{"formula": "Ba1 Li2 Si1", "sg": "Pmmn", "xc": "PBE", "volume per atom [Å^3/atom]": 24.7, "observed": "volume 25.00 Å³/atom (diffraction)"}
{"formula": "Ba3 F18 Ti4", "sg": "R3", "xc": "r²SCAN", "formation enthalpy [eV atom⁻¹]": -3.85}
{"formula": "Ac1 O6 Rb1 Sn2", "sg": "P4/mmm", "xc": "r2SCANh", "calculated direct band gap [eV]": 3.20, "D_calc [g/cm3]": 7.81}
{"formula": "Ba2 O3 Pd1", "sg": "Immm", "xc": "r²SCAN", "G-modulus [GPa]": 47, "Young's modulus E [GPa]": 122}